Within r2SCAN+U, PbFeV₅O₁₁ (Cmc2₁, orthorhombic) (remark: the magnetic order is undecided) is found to have a largest atomic magnetic moment of 3.55 μB, a μ_0M_s of 0.18 T and an energy advantage of parallel spin alignment over the best alternative arrangement of -13 meV per magnetic atom.

Within r2SCAN+rVV10, ThBi (Pm-3m) is found to have a largest atomic magnetic moment of 0.38 μB, a μ_0M_s of 0.14 T, a magnitude of the spin polarization at the Fermi level of 8 % and an energy advantage of parallel spin alignment over the best alternative arrangement of 27 meV per magnetic atom.

CePd₂Ga₂ (P4/nmm, tetragonal) was studied in r2SCAN meta-GGA (remark: the magnetic order is undecided), where its largest atomic magnetic moment equals 1.00 μB, its μ_0M_s equals 0.14 T and its magnitude of the spin polarization at the Fermi level equals 6 %.

Li₂MnGeO₄ (Pmn2₁, orthorhombic) was studied in r2SCAN+U, where its largest atomic magnetic moment equals 4.07 μB, its μ_0M_s equals 0.00 T and its energy advantage of parallel spin alignment over the best alternative arrangement equals -4 meV per magnetic atom.

Y₃Fe₂Si₃ (Cmcm, orthorhombic) was studied in r2SCAN meta-GGA, where its largest atomic magnetic moment equals 2.36 μB, its μ_0M_s equals 0.00 T, its magnitude of the spin polarization at the Fermi level equals 0.00 % and its energy advantage of parallel spin alignment over the best alternative arrangement equals -54 meV per magnetic atom.

Tm3RhGe2 (Pnma) was studied in r2SCAN meta-GGA (remark: 4f moments left out; the magnetic order is undecided), where its largest atomic magnetic moment equals 0.04 μB, its μ_0M_s equals 0.03 T and its magnitude of the spin polarization at the Fermi level equals 41 %.

Ti₂VO₅ (Cmcm, orthorhombic) was studied in r2SCAN+U, where its largest atomic magnetic moment equals 1.80 μB, its μ_0M_s equals 0.38 T, its magnitude of the spin polarization at the Fermi level equals 100 % and its energy advantage of parallel spin alignment over the best alternative arrangement equals 26 meV per magnetic atom.

MgNiO₂ (P4/mmm, tetragonal) was studied in r2SCAN meta-GGA, where its largest atomic magnetic moment equals 1.56 μB, its μ_0M_s equals 0.00 T and its energy advantage of parallel spin alignment over the best alternative arrangement equals -197 meV per magnetic atom.

Within r2SCAN+rVV10, Nb₃VSe₆ (P6₃22, hexagonal) (remark: the magnetic order is undecided) is found to have a largest atomic magnetic moment of 1.93 μB, a μ_0M_s of 0.12 T, a magnitude of the spin polarization at the Fermi level of 63 % and an energy advantage of parallel spin alignment over the best alternative arrangement of 1 meV per magnetic atom.

Within r2SCAN+rVV10, Ni2MnTe3 (P63/mmc) is found to have a largest atomic magnetic moment of 4.18 μB, a μ_0M_s of 0.00 T, a magnitude of the spin polarization at the Fermi level of 0.00 % and an energy advantage of parallel spin alignment over the best alternative arrangement of -45 meV per magnetic atom.

Na7Sr8Mn8PdH48 (P1) was studied in r2SCAN meta-GGA, where its largest atomic magnetic moment equals 2.16 μB.

Within r2SCAN+U, Mo2O(PO4)2 (Pnma) (remark: the magnetic order is undecided) is found to have a largest atomic magnetic moment of 1.19 μB, a μ_0M_s of 0.26 T and an energy advantage of parallel spin alignment over the best alternative arrangement of 0.0 meV per magnetic atom.

Within r2SCAN meta-GGA, AlTa₂O₆ (P4₂/mnm, tetragonal) is found to have a largest atomic magnetic moment of 0.18 μB, a μ_0M_s of 0.00 T and an energy advantage of parallel spin alignment over the best alternative arrangement of -11 meV per magnetic atom.

Within r2SCAN meta-GGA, Pt15VSe16 (Fmm2) (remark: the magnetic order is undecided) is found to have a largest atomic magnetic moment of 2.39 μB, a μ_0M_s of 0.05 T and an energy advantage of parallel spin alignment over the best alternative arrangement of 0.0 meV per magnetic atom.

FePd₆Bi (Fm3̄m, cubic) was studied in r2SCAN meta-GGA, where its largest atomic magnetic moment equals 3.61 μB, its μ_0M_s equals 0.00 T, its magnitude of the spin polarization at the Fermi level equals 0.00 % and its energy advantage of parallel spin alignment over the best alternative arrangement equals -72 meV per magnetic atom.

Within HSE06 hybrid DFT, Ba₂Cu(AsO₄)₂ (C2/m, monoclinic) is found to have a largest atomic magnetic moment of 0.75 μB, a μ_0M_s of 0.00 T and an energy advantage of parallel spin alignment over the best alternative arrangement of -7 meV per magnetic atom.

Within r2SCAN meta-GGA, FeNi₅Al₂ (Cmmm, orthorhombic) is found to have a largest atomic magnetic moment of 2.91 μB, a μ_0M_s of 0.54 T, a magnitude of the spin polarization at the Fermi level of 48 % and an energy advantage of parallel spin alignment over the best alternative arrangement of 57 meV per magnetic atom.

YMn₇O₁₂ (Im3̄, cubic) was studied in r2SCAN meta-GGA, where its largest atomic magnetic moment equals 3.43 μB, its μ_0M_s equals 1.61 T, its magnitude of the spin polarization at the Fermi level equals 100 % and its energy advantage of parallel spin alignment over the best alternative arrangement equals 6 meV per magnetic atom.

Experiment gives Fe1.5Co1.5Si (alloy, Fm-3m) a saturation moment per atom of 1.405 μB (1.8 K, SQUID magnetometry). Fe₃Co₃Si₂ (R3m, rhombohedral) was studied in r2SCAN+rVV10, where its largest atomic magnetic moment equals 2.96 μB, its μ_0M_s equals 1.49 T, its magnitude of the spin polarization at the Fermi level equals 100 % and its energy advantage of parallel spin alignment over the best alternative arrangement equals 89 meV per magnetic atom.

Li₅Ni₂Fe₅O₁₂ (C2, monoclinic) was studied in r2SCAN+U, where its largest atomic magnetic moment equals 3.98 μB, its μ_0M_s equals 0.00 T and its energy advantage of parallel spin alignment over the best alternative arrangement equals -80 meV per magnetic atom.

Within r2SCAN meta-GGA, MnIrO₄ (I4₁md, tetragonal) is found to have a largest atomic magnetic moment of 2.43 μB, a μ_0M_s of 0.00 T and an energy advantage of parallel spin alignment over the best alternative arrangement of -30 meV per magnetic atom.

Within r2SCAN meta-GGA, Fe₂Co₅Ni₅ (P4/mmm, tetragonal) is found to have a largest atomic magnetic moment of 2.96 μB, a μ_0M_s of 1.67 T, a magnitude of the spin polarization at the Fermi level of 60 % and an energy advantage of parallel spin alignment over the best alternative arrangement of 86 meV per magnetic atom.

Within r2SCAN+U, Mg₃Co₃(AsO₄)₄ (P1̄, triclinic) is found to have a largest atomic magnetic moment of 2.61 μB, a μ_0M_s of 0.00 T and an energy advantage of parallel spin alignment over the best alternative arrangement of -3 meV per magnetic atom.

AgCd₁₅Be₈O₂₄ (P1, triclinic) was studied in r2SCAN meta-GGA (remark: the magnetic order is undecided), where its largest atomic magnetic moment equals 0.37 μB, its μ_0M_s equals 0.02 T and its energy advantage of parallel spin alignment over the best alternative arrangement equals -1 meV per magnetic atom.

Measurements on NaGdGeO4 (Pnma) find a saturation moment per atom of 1.01 μB (polycrystal, in a saturating field, 0.4 K, saturation magnetisation in fields up to 7 T). Within r2SCAN+rVV10, olivine-type NaGdGeO₄ (remark: the magnetic order is undecided) is found to have a largest atomic magnetic moment of 6.84 μB, a μ_0M_s of 0.00 T and an energy advantage of parallel spin alignment over the best alternative arrangement of 0.0 meV per magnetic atom.

Cd₃₁MnSe₃₂ (P1̄, triclinic) was studied in r2SCAN meta-GGA (remark: the magnetic order is undecided), where its largest atomic magnetic moment equals 4.46 μB, its μ_0M_s equals 0.04 T and its energy advantage of parallel spin alignment over the best alternative arrangement equals 0.0 meV per magnetic atom.

Ba₁₆MnSc₇Mo₈O₄₈ (Fm3̄m, cubic) was studied in r2SCAN+U, where its largest atomic magnetic moment equals 4.23 μB and its μ_0M_s equals 0.13 T.

Within r2SCAN meta-GGA, uranium tetraaluminide (Imma, orthorhombic) is found to have a largest atomic magnetic moment of 2.38 μB, a μ_0M_s of 0.00 T, a magnitude of the spin polarization at the Fermi level of 0.00 % and an energy advantage of parallel spin alignment over the best alternative arrangement of -89 meV per magnetic atom.

CaNb₃O₆ (Immm, orthorhombic) was studied in HSE06 hybrid DFT (remark: the magnetic order is undecided), where its largest atomic magnetic moment equals 0.20 μB and its μ_0M_s equals 0.00 T.

Zn8PtSc15O32 (C2/m) was studied in HSE06 hybrid DFT (remark: the magnetic order is undecided), where its largest atomic magnetic moment equals 0.50 μB and its μ_0M_s equals 0.02 T.

In experiments on YMn6Sn6 (P6/mmm), the ordered moment is 2.15 μB (powder, for Mn, 2 K, neutron diffraction). Within r2SCAN meta-GGA, Y166 (P6/mmm, hexagonal) (remark: the magnetic order is undecided) is found to have a largest atomic magnetic moment of 3.77 μB, a μ_0M_s of 0.95 T, a magnitude of the spin polarization at the Fermi level of 33 % and an energy advantage of parallel spin alignment over the best alternative arrangement of 1 meV per magnetic atom.

Within r2SCAN meta-GGA, Mn24Fe5 (Fmm2) (remark: the magnetic order is undecided) is found to have a largest atomic magnetic moment of 3.49 μB, a μ_0M_s of 0.00 T and a magnitude of the spin polarization at the Fermi level of 0.00 %.